{"compound": "WMo2Si6", "space_group": "Immm", "system": "(001) surface, 9.6 Å film", "method": "MACE-MPA-0 (machine-learned potential)", "specific surface energy [J/m^2]": 2.66}
{"compound": "h-NSc(112̄0) surface", "space_group": "P6₃/mmc", "system": "9.2 Å thin film", "method": "LAK", "IP [eV]": 3.27}
{"compound": "ordered In₀.₅Ga₀.₅Sb(112̄0) surface", "space_group": "P3m1", "system": "9.1 Å thin film", "method": "LDA", "IP [eV]": 4.98}
{"compound": "InBP2", "space_group": "P-4m2", "system": "Ge substituting for B, 1 in 8", "method": "PET-OMat-S+D3(BJ) (machine-learned potential)", "energy of substitution [eV]": -0.26}
{"compound": "GeO₈SiSn₂", "space_group": "P2/m", "system": "neutral vacancy on the Sn sublattice, 48-atom supercell", "method": "r2SCAN", "largest atomic spin magnetic moment [μB]": 0.625}
{"compound": "Al₃GaO₈Zn₂", "space_group": "Cm", "system": "neutral vacancy on the Zn sublattice (site 2 of 2), 28-atom supercell", "method": "vdW-DF2", "cell spin magnetic moment [μB]": 2, "largest atomic spin magnetic moment [μB]": 0.497}
{"compound": "rock-salt NZr(001) surface", "space_group": "Fm3̄m", "system": "11.4 Å thin film", "method": "BLYP", "work function [eV]": 2.09, "experiment": "NZr (Fm-3m): work function 3.9 eV"}
{"compound": "InO₃Ti", "space_group": "R3c", "method": "PBEsol", "remark": "doubtful: the cell and its end members may not have kept one structure", "excess enthalpy over a mechanical mixture of R3̄c In₂O₃ and R3̄c Ti₂O₃ [meV atom⁻¹]": 84.36}
{"compound": "Ti2TaNbCo12", "space_group": "I4/mmm", "method": "SevenNet-0 (machine-learned potential)", "Voigt–Reuss–Hill shear modulus [GPa]": 58.63, "E_VRH [GPa]": 159.8, "ω_max(Γ) of the simulation cell [1/cm]": 259.7, "excess enthalpy over a mechanical mixture of P4/mmm TiTaCo₆ and P4/mmm TiNbCo₆ [meV atom⁻¹]": -0.583}
{"compound": "As₃Ga₆NPSb", "space_group": "P1", "system": "Si-on-As substitution (site 3 of 3), 1-in-12 replacement", "method": "LDA", "remark": "doubtful: it includes the strain energy of another functional's geometry", "energy of substitution [eV]": 1.03}
{"compound": "O₂Si", "space_group": "C2", "system": "H-on-O substitution (site 3 of 5), 1-in-16 replacement", "method": "PBEsol", "cell spin magnetic moment [μB]": 1}
{"compound": "L12 TiZn3", "space_group": "Pm-3m", "system": "(111) surface, 6.7 Å film", "method": "LDA", "electronic DOS in a window of about ±0.2 eV centered on the Fermi energy [states/eV per atom]": 0.918}
{"compound": "BiGeSbTe₄", "space_group": "C2/m", "system": "2D sheet, 1L", "method": "rev-vdW-DF2", "IP [eV]": 5.25}
{"compound": "GeS(112̄0) surface", "space_group": "R3m", "system": "15.0 Å thin film", "method": "PBE", "electron affinity [eV]": 4.12, "experiment": "GeS (Pnma): electron affinity 4.11 eV (photoemission ionisation energy minus band gap)"}
{"compound": "Mo4S3Te5", "space_group": "P3m1", "system": "neutral O interstitial, 36-atom cell, from the pure elements", "method": "PBE", "remark": "doubtful: it includes the strain energy of another functional's geometry", "defect formation energy [eV]": -0.73}
{"compound": "NbW2S4Se2", "space_group": "Cm", "method": "PBE+D3(BJ)", "formation energy per atom [eV atom⁻¹]": -0.90}